Simulation summary

cubic GaP was studied in r²SCAN+D3, where its E_f equals -0.5 eV atom⁻¹. Experiment gives it a formation enthalpy of -102.5 kJ/mol (cubic, 298 K).
KSb [P21/c] was studied in rVV10, where its E_f equals -0.5 eV atom⁻¹. Experiment gives it a formation enthalpy of -82.42 kJ/mol (298.15 K, National Bureau of Standards selected value).
Pd3P2S8 [P-3m1] was studied in vdW-DF2, where its E_f equals -0.3 eV atom⁻¹.
Within BEEF-vdW, V2NaO4 [C2/c] is found to have an E_f of -2.2 eV atom⁻¹.
Within r²SCAN, alpha-AlH3 is found to have an E_f of -0.1 eV atom⁻¹. As measured, it has a formation enthalpy of -11.4 kJ/mol (hexagonal, 298 K).
AlI3 [P21/c] was studied in HSE06+D3, where its E_f equals -0.7 eV atom⁻¹. In experiments on AlI3 (P21/c), the formation enthalpy is -75.2 kcal/mol, or -0.815 eV/atom (298 K).
Within optB86b-vdW, Cs2Sb [Pnma] is found to have an E_f of -0.5 eV atom⁻¹.
Within SCAN, B2 RhGa [Pm-3m] is found to have an E_f of -0.7 eV atom⁻¹. Measurements on it find a formation enthalpy of -146.4 kJ/mol (powder, high-temperature direct synthesis calorimetry).
Within PBEsol, rhombohedral SbI3 is found to have an E_f of -0.3 eV atom⁻¹. Experiment gives it a formation enthalpy of -100 kJ/mol (at 298 K).
Within RPBE, Li2In2GeSe6 [Cc] is found to have an E_f of -0.7 eV atom⁻¹.
Within MS2, Y2C electride is found to have an E_f of -0.4 eV atom⁻¹.
Cr2HgS4 [Fd-3m] was studied in r²SCAN, where its E_f equals -0.9 eV atom⁻¹.
L12 Rh3Nb was studied in AM05, where its E_f equals -0.5 eV atom⁻¹.
La4Cu6MnS10 [P-1] was studied in r²SCAN+D4, where its E_f equals -1.4 eV atom⁻¹.
Within MS2, InKS2 [C2/c] is found to have an E_f of -1.0 eV atom⁻¹.
Zn2MoO7Te [P21] was studied in PBE0, where its E_f equals -1.6 eV atom⁻¹.
B6P [R-3m] was studied in HSEsol, where its E_f equals -0.3 eV atom⁻¹. When it is measured, the formation enthalpy is -129.7 kJ/mol (298 K, from white phosphorus; uncertainty up to 25 kcal/mol; assumed Debye temperature used, vapour equilibrium).
Ni2LuB2C [I4/mmm] was studied in BLYP, where its E_f equals -0.5 eV atom⁻¹.
Within r²SCAN, KPb2Cl5 [P21/c] (remark: it relaxed far from the starting structure) is found to have an E_f of -1.6 eV atom⁻¹.
pseudo-hollandite Cr5TlSe8 was studied in BLYP, where its E_f equals -0.6 eV atom⁻¹.
monoclinic W2LuKO8 was studied in PBE, where its E_f equals -2.5 eV atom⁻¹.
B2 GaNi [Pm-3m] was studied in r²SCAN, where its E_f equals -0.4 eV atom⁻¹. Experiment gives GaNi (Pm-3m) a formation enthalpy of -89.81 kJ/mol (powder, 298 K, direct synthesis calorimetry).
Within LAK, Cu6Sn5 [C2/c] is found to have an E_f of 0.1 eV atom⁻¹. In the lab, it shows a formation enthalpy of -77.4 kJ/mol (η', 298 K).
B2 RuTi [Pm-3m] was studied in PET-OMat (a learned potential that was trained on PBE), at its own relaxed structure and not DFT's, where its E_f equals -0.7 eV atom⁻¹. Experimentally, RuTi (Pm-3m) has a formation enthalpy of -154 kJ/mol (by calorimetry).
type-II clathrate Na3Si17 was studied in RPBE, where its E_f equals 0.0 eV atom⁻¹.
Ni3B2O6 kotoite was studied in revPBE, where its E_f equals -1.3 eV atom⁻¹.
Within optB86b-vdW, C15 Co2Nb is found to have an E_f of -0.2 eV atom⁻¹. In the lab, it shows a formation enthalpy of -13.7 kcal/mol (298 K).
NbF5 [C2/m] was studied in RPBE (remark: it relaxed far from the starting structure), where its E_f equals -3.1 eV atom⁻¹. In experiments on it, the formation enthalpy is -1814 kJ/mol (at 298 K, by fluorine combustion calorimetry).
Within BEEF-vdW, with its ensemble's spread, Ta5Ge3 [I4/mcm] is found to have an E_f of -0.3 eV atom⁻¹.
Cr2GeC MAX phase [P63/mmc] was studied in PBE0, where its E_f equals 0.1 eV atom⁻¹.
tetragonal BaC2 [I4/mmm] was studied in revTPSS, where its E_f equals 0.0 eV atom⁻¹. Experiment gives BaC2 (I4/mmm) a formation enthalpy of -18 kcal/mol (298 K).
Within vdW-DF3-opt2, orthorhombic MnTbO3 is found to have an E_f of -2.9 eV atom⁻¹.